[DFT-PBEsol] rhombohedral nickel carbide, (10-10) surface plane, 3.9 Å thick film: E_vac − EF = 4.96 eV
[DFT-PBE] triclinic Ga6N3P2As (P1, no. 1), neutral Ga vacancy (site 5 of 6), 24-atom supercell: density of states within about 0.4 eV of the Fermi energy = 0.129 states/eV per atom
[DFT-PBE] InAs (indium arsenide), (110) surface plane, 17.2 Å thick film: ionization energy = 4.75 eV [experiment: ionisation energy = 5.42 eV ((110) face)]
[DFT (LDA)] MnP-type nickel monosilicide, (001) surface plane, 11.0 Å thick film: density of states within about 0.2 eV of the Fermi energy = 0.371 states/eV per atom